[DFT-PBEsol] cubic SrHfO₃ in Pm-3m, under an applied pressure of 4 GPa: theoretical E_g (direct) = 3.944 eV [lab value: SrHfO3 (Pnma): band gap = 6.1 eV (film, spectroscopic ellipsometry)]
[GW (G0W0@PBE)] cubic LaAlO₃, +1.6% uniaxial deformation along [111], cell otherwise fixed: theoretical E_g (direct) = 4.886 eV [lab value: unstrained LaAlO3 (R-3c): band gap = 5.6 eV (single crystal, optical measurement)]
[HSEsol] cubic Na₂O in Pn-3m: theoretical E_g (direct) = 1.801 eV
[HSE03] Hf3TiS3Se5 in P3m1, on the lattice of Hf3ZrS3Se5: theoretical E_g (direct) = 0.702 eV